Calculated properties

ordered TiGe0.25Si1.75 (P-1, no. 2) was studied in DFT-r2SCAN, where its upper limit of the phonon spectrum equals 456 1/cm, its centroid of the phonon DOS equals 279 1/cm, its Debye temperature ΘD based on the mean phonon frequency ⟨ω⟩ equals 535 K, its largest phonon band gap equals 17 1/cm, its zero-point energy equals 51.9 meV atom⁻¹ and its specific isochoric heat capacity cv at T = 298 K equals 0.555 J/(g K).
DyH3 (P-3c1) was studied in DFT-r2SCAN (remark: has imaginary modes; may be too low, without LO-TO splitting), where its upper limit of the phonon spectrum equals 1434 1/cm.
Within r²SCAN+rVV10, Bi2SrTe4 (R-3m, no. 166) is found to have an upper limit of the phonon spectrum of 169 1/cm, a maximum ωLO(Γ) of 169 1/cm, a centroid of the phonon DOS of 87 1/cm, a Debye temperature ΘD based on the mean phonon frequency ⟨ω⟩ of 167 K, a largest phonon band gap of 0 1/cm and a zero-point energy of 16.2 meV atom⁻¹.
Within r²SCAN+rVV10, α-As2Te3 (C2/m) is found to have an upper limit of the phonon spectrum of 208 1/cm, a centroid of the phonon DOS of 108 1/cm, a Debye temperature ΘD based on the mean phonon frequency ⟨ω⟩ of 208 K, a largest phonon band gap of 0 1/cm, a zero-point energy of 20.2 meV atom⁻¹ and a specific isochoric heat capacity cv at T = 298 K of 0.228 J/(g K). Experimentally, it has a Debye temperature of 179 K (polycrystal, calorimetric, low-temperature specific heat).
SnMnSe4 (P2/m, no. 10) was studied in r²SCAN+rVV10 (remark: may be too low, without LO-TO splitting), where its upper limit of the phonon spectrum equals 278 1/cm.
ZnBa2SbN (P2_1/m, no. 11) was studied in r²SCAN+rVV10, where its upper limit of the phonon spectrum equals 614 1/cm, its maximum ωLO(Γ) equals 614 1/cm, its centroid of the phonon DOS equals 152 1/cm, its Debye temperature ΘD based on the mean phonon frequency ⟨ω⟩ equals 292 K, its largest phonon band gap equals 244 1/cm and its zero-point energy equals 28.3 meV atom⁻¹.
FeLiRb2F6 (Fm-3m, no. 225) was studied in r²SCAN+U, where its upper limit of the phonon spectrum equals 514 1/cm, its maximum ωLO(Γ) equals 506 1/cm, its centroid of the phonon DOS equals 229 1/cm, its Debye temperature ΘD based on the mean phonon frequency ⟨ω⟩ equals 440 K, its largest phonon band gap equals 7 1/cm and its zero-point energy equals 42.7 meV atom⁻¹.
Within DFT-r2SCAN, Ta6Ca4O19 (I23, no. 197) is found to have an upper limit of the phonon spectrum of 843 1/cm, a centroid of the phonon DOS of 351 1/cm, a Debye temperature ΘD based on the mean phonon frequency ⟨ω⟩ of 673 K, a largest phonon band gap of 93 1/cm, a zero-point energy of 65.3 meV atom⁻¹ and a specific isochoric heat capacity cv at T = 298 K of 0.358 J/(g K).
Within DFT-r2SCAN, Sc2CdS4 (Fd-3m, no. 227) is found to have an upper limit of the phonon spectrum of 391 1/cm, a maximum ωLO(Γ) of 389 1/cm, a centroid of the phonon DOS of 211 1/cm, a Debye temperature ΘD based on the mean phonon frequency ⟨ω⟩ of 406 K, a largest phonon band gap of 0 1/cm and a zero-point energy of 39.3 meV atom⁻¹.
Within r²SCAN+U, MnVO5P (P-1, no. 2) is found to have an upper limit of the phonon spectrum of 1130 1/cm, a maximum ωLO(Γ) of 1128 1/cm, a centroid of the phonon DOS of 456 1/cm, a Debye temperature ΘD based on the mean phonon frequency ⟨ω⟩ of 874 K, a largest phonon band gap of 298 1/cm and a zero-point energy of 84.7 meV atom⁻¹.
Within DFT-r2SCAN, RuYCaSrO6 (Pc, no. 7) is found to have an upper limit of the phonon spectrum of 747 1/cm, a maximum ωLO(Γ) of 747 1/cm, a centroid of the phonon DOS of 317 1/cm, a Debye temperature ΘD based on the mean phonon frequency ⟨ω⟩ of 608 K, a largest phonon band gap of 110 1/cm and a zero-point energy of 58.9 meV atom⁻¹.
MgTiRhAl (F-43m) was studied in DFT-r2SCAN, where its upper limit of the phonon spectrum equals 411 1/cm, its centroid of the phonon DOS equals 238 1/cm, its Debye temperature ΘD based on the mean phonon frequency ⟨ω⟩ equals 456 K, its largest phonon band gap equals 19 1/cm, its zero-point energy equals 44.2 meV atom⁻¹ and its specific isochoric heat capacity cv at T = 298 K equals 0.437 J/(g K).
Within r²SCAN+rVV10, SnMnS3 (Pnma, no. 62) (remark: may be too low, without LO-TO splitting) is found to have an upper limit of the phonon spectrum of 343 1/cm.
Within DFT-r2SCAN, LiLa2OsO6 (P21/c) is found to have an upper limit of the phonon spectrum of 709 1/cm, a centroid of the phonon DOS of 320 1/cm, a Debye temperature ΘD based on the mean phonon frequency ⟨ω⟩ of 614 K, a largest phonon band gap of 26 1/cm, a zero-point energy of 59.5 meV atom⁻¹ and a specific isochoric heat capacity cv at T = 298 K of 0.349 J/(g K).
ordered Mg0.5Zn0.5Se (P-4m2, no. 115) was studied in r²SCAN+rVV10, where its upper limit of the phonon spectrum equals 351 1/cm, its maximum ωLO(Γ) equals 351 1/cm, its centroid of the phonon DOS equals 174 1/cm, its Debye temperature ΘD based on the mean phonon frequency ⟨ω⟩ equals 335 K, its largest phonon band gap equals 52 1/cm and its zero-point energy equals 32.4 meV atom⁻¹.
Zr3O (R-3c) was studied in DFT-r2SCAN, where its upper limit of the phonon spectrum equals 438 1/cm, its centroid of the phonon DOS equals 231 1/cm, its Debye temperature ΘD based on the mean phonon frequency ⟨ω⟩ equals 442 K, its largest phonon band gap equals 137 1/cm, its zero-point energy equals 42.9 meV atom⁻¹ and its specific isochoric heat capacity cv at T = 298 K equals 0.305 J/(g K).
SnGaCuSe4 (I-4, no. 82) was studied in r²SCAN+rVV10, where its upper limit of the phonon spectrum equals 259 1/cm, its maximum ωLO(Γ) equals 259 1/cm, its centroid of the phonon DOS equals 148 1/cm, its Debye temperature ΘD based on the mean phonon frequency ⟨ω⟩ equals 284 K, its largest phonon band gap equals 22 1/cm and its zero-point energy equals 27.5 meV atom⁻¹.
Within r²SCAN+U, Ga5MnLa3O14 (P321, no. 150) is found to have an upper limit of the phonon spectrum of 770 1/cm, a centroid of the phonon DOS of 352 1/cm, a Debye temperature ΘD based on the mean phonon frequency ⟨ω⟩ of 675 K, a largest phonon band gap of 29 1/cm, a zero-point energy of 65.5 meV atom⁻¹ and a specific isochoric heat capacity cv at T = 298 K of 0.421 J/(g K).
SrGaTeO5 (C2/c) was studied in DFT-r2SCAN (remark: has imaginary modes; may be too low, without LO-TO splitting), where its upper limit of the phonon spectrum equals 703 1/cm.
Ba3Sb2S7 (C2/c, no. 15) was studied in r²SCAN+rVV10, where its upper limit of the phonon spectrum equals 492 1/cm, its centroid of the phonon DOS equals 165 1/cm, its Debye temperature ΘD based on the mean phonon frequency ⟨ω⟩ equals 317 K, its largest phonon band gap equals 124 1/cm, its zero-point energy equals 30.7 meV atom⁻¹ and its specific isochoric heat capacity cv at T = 298 K equals 0.318 J/(g K).
Within DFT-r2SCAN, DyTaO4 (P2/c) is found to have an upper limit of the phonon spectrum of 833 1/cm, a maximum ωLO(Γ) of 833 1/cm, a centroid of the phonon DOS of 362 1/cm, a Debye temperature ΘD based on the mean phonon frequency ⟨ω⟩ of 695 K, a largest phonon band gap of 0 1/cm and a zero-point energy of 67.4 meV atom⁻¹.
SnGeMoO6 (P4_2nm, no. 102) was studied in DFT-r2SCAN, where its upper limit of the phonon spectrum equals 782 1/cm, its centroid of the phonon DOS equals 395 1/cm, its Debye temperature ΘD based on the mean phonon frequency ⟨ω⟩ equals 757 K, its largest phonon band gap equals 0 1/cm, its zero-point energy equals 73.4 meV atom⁻¹ and its specific isochoric heat capacity cv at T = 298 K equals 0.428 J/(g K).
Within DFT-r2SCAN, MnCN2 (R-3m, no. 166) is found to have an upper limit of the phonon spectrum of 2207 1/cm, a maximum ωLO(Γ) of 2207 1/cm, a centroid of the phonon DOS of 537 1/cm, a Debye temperature ΘD based on the mean phonon frequency ⟨ω⟩ of 1031 K, a largest phonon band gap of 711 1/cm and a zero-point energy of 99.9 meV atom⁻¹.
ZrCrSbO6 (P4_2nm, no. 102) was studied in r²SCAN+U, where its upper limit of the phonon spectrum equals 793 1/cm, its centroid of the phonon DOS equals 395 1/cm, its Debye temperature ΘD based on the mean phonon frequency ⟨ω⟩ equals 757 K, its largest phonon band gap equals 29 1/cm, its zero-point energy equals 73.4 meV atom⁻¹ and its specific isochoric heat capacity cv at T = 298 K equals 0.455 J/(g K).